{"compound": "ε-Ti2N", "system": "(100) in-plane biaxial strain of +1.2%", "method": "HSE06 hybrid DFT", "remark": "doubtful: the k-mesh, or the interpolation on it, may be too coarse", "DOS near E_F (about ±0.2 eV) [states/eV per atom]": 0.357}
{"compound": "La2AsPO8", "space_group": "I-4", "system": "+1% uniaxial strain along [100]", "method": "PET-OMAD-S (machine-learned potential)", "remark": "doubtful: the cells may differ in a second way, such as a distortion that only some of them made, so their differences needn't come from the stated change", "strain energy E_s [meV atom⁻¹]": -3.994, "uniaxial stress σ (positive in tension) [GPa]": -0.595}
{"compound": "Ag2FeCuAs2O8", "space_group": "P-4", "method": "AM05", "computed energy gap [eV]": 0.00}
{"compound": "Pb3Hg2SSe4", "space_group": "R3m", "method": "r2SCAN meta-GGA", "hole effective mass (harmonic mean over directions) [m_e]": 0.475}
{"compound": "trigonal Pt3Co4Ge4", "space_group": "P3m1", "method": "PET-OMat-S (machine-learned potential)", "remark": "without LO-TO splitting", "highest-frequency Γ mode without LO–TO splitting [cm⁻¹]": 300}
{"compound": "monoclinic Au7Cu2In2", "space_group": "C2/m", "method": "MACE-MPA-0 (machine-learned potential)", "heat of formation [eV atom⁻¹]": -0.01}
{"compound": "tetragonal Fe5Co4Pt", "space_group": "P4/mmm", "system": "uniaxial [001] strain of +2.4%", "method": "DFT (PBEsol)", "DOS near E_F (about ±0.2 eV) [states/eV per atom]": 0.780, "near-E_F spin polarization [%]": -57.29, "largest local magnetic moment (spin contribution) [μ_B]": 2.784, "strain energy E_s [meV atom⁻¹]": 2.293, "uniaxial stress σ (positive in tension) [GPa]": 2.749}
{"compound": "trigonal ordered Si1.5Sn0.5C", "space_group": "P3m1", "method": "r²SCAN+SOC", "DOS near E_F (about ±0.4 eV) [states/eV per atom]": 0.106}
{"compound": "orthorhombic ordered In0.125Al0.875As", "space_group": "Pmm2", "method": "SCAN", "remark": "doubtful", "electron effective mass m* [m_e]": 0.34}
{"compound": "In2B2N3Sb", "space_group": "Imm2", "method": "AM05", "remark": "doubtful: it includes the strain energy of another functional's geometry", "heat of formation [eV atom⁻¹]": 0.14}
{"compound": "C49 ZrSi2", "system": "(010) in-plane biaxial strain of +2%", "method": "vdW-DF-cx", "DOS near E_F (about ±0.2 eV) [states/eV per atom]": 0.252}
{"compound": "tetragonal ZrNiGe4", "space_group": "P4/mmm", "system": "(001) in-plane biaxial strain of +1%", "method": "DFT-LDA", "computed energy gap [eV]": 0.00}
{"compound": "KPbF3", "space_group": "Pm-3m", "method": "DFT-LDA", "hole effective mass (harmonic mean over directions) [m_e]": 0.323}
{"compound": "monoclinic PtNiGeSi", "space_group": "Pm", "method": "SevenNet-0 (machine-learned potential)", "remark": "without LO-TO splitting", "highest-frequency Γ mode without LO–TO splitting [cm⁻¹]": 355}
{"compound": "monoclinic C2H6Cd", "space_group": "P21/c", "system": "at 0.5 GPa", "method": "PET-OMat-S+D3(BJ) (machine-learned potential)", "volume [Å³/atom]": 9.7, "lab value": "C2H6Cd (P21/c) at ambient pressure: volume = 11.16 Å³/atom (150 K, diffraction)"}
{"compound": "cubic Li6PO5I", "space_group": "F-43m", "system": "(001) in-plane biaxial strain of +3%", "method": "MS0", "computed min. direct gap [eV]": 6.051}
{"compound": "hexagonal RuCo5Cu2", "space_group": "P-6m2", "method": "DFT (PBEsol)", "DOS near E_F (about ±0.2 eV) [states/eV per atom]": 0.947, "near-E_F spin polarization [%]": -39.60, "largest local magnetic moment (spin contribution) [μ_B]": 1.618}
{"compound": "triclinic BSeS", "space_group": "P-1", "method": "LDA (VWN)", "computed energy gap [eV]": 1.57}
{"compound": "triclinic InPS2Se2", "space_group": "P1", "method": "HSE06 hybrid DFT", "computed energy gap [eV]": 3.05}
{"compound": "tetragonal LaYLiAl", "space_group": "P4mm", "method": "BLYP", "DOS near E_F (about ±0.2 eV) [states/eV per atom]": 0.701, "mean Fermi speed [10⁵ m/s]": 2.631}
{"compound": "Mg2CoAl", "space_group": "P63/mmc", "system": "on the lattice of Mg2PtAl", "method": "TPSS", "DOS near E_F (about ±0.2 eV) [states/eV per atom]": 0.847}
{"compound": "hexagonal Mn2Co3Ge", "space_group": "P63/mmc", "method": "BEEF-vdW", "remark": "doubtful: it includes the strain energy of another functional's geometry", "heat of formation [eV atom⁻¹]": -0.01}
{"compound": "Hf2TiO5", "space_group": "Cmc21", "method": "r2SCAN meta-GGA", "magnetic moment per atom [Bohr magnetons per atom]": 0.25}
{"compound": "hexagonal CsFeI3", "space_group": "P63/mmc", "system": "nonmagnetic calculation", "method": "HSE06 hybrid DFT", "computed min. direct gap [eV]": 3.276}
{"compound": "CuV2O6", "space_group": "P-1", "method": "DFT (PBEsol)", "volume [Å³/atom]": 12.7}
{"compound": "trigonal ordered Ga0.5Al0.5P0.5As0.5", "space_group": "P3m1", "system": "(0001) in-plane biaxial strain of +3%", "method": "DFT (PBEsol)", "out-of-plane strain normal to (0001) [%]": -1.247}
{"compound": "tetragonal CuAsN2", "space_group": "I-42d", "method": "PET-OMAD-S (machine-learned potential)", "bulk modulus B_0 [GPa]": 161}
{"compound": "hexagonal ScCl3", "space_group": "P63/m", "method": "GW (G₀W₀@PBE)", "computed min. direct gap [eV]": 5.916}
{"compound": "MnRu4Pb3", "space_group": "I4/mmm", "system": "-0.8% biaxial strain in the (001) plane", "method": "r2SCAN meta-GGA", "volume [Å³/atom]": 16.8}
{"compound": "orthorhombic Ti5Ga", "space_group": "Cmmm", "method": "r2SCAN meta-GGA", "ρ [g/cm3]": 5.151, "average distance from each atom to its closest neighbor [angstrom]": 2.845, "lattice constant a [angstrom]": 4.034, "lattice parameter b [angstrom]": 12.30, "c [angstrom]": 4.014, "mean bond length between the Ga site and its 12 nearest neighbours [angstrom]": 2.855}
{"compound": "orthorhombic RuCo2PtRh2Al6", "space_group": "Pmm2", "method": "TM", "DOS near E_F (about ±0.4 eV) [states/eV per atom]": 0.343}
{"compound": "C15 PuPt2", "method": "HSE06 hybrid DFT", "DOS near E_F (about ±0.2 eV) [states/eV per atom]": 0.712, "near-E_F spin polarization [%]": 52.45, "largest local magnetic moment (spin contribution) [μ_B]": 5.057}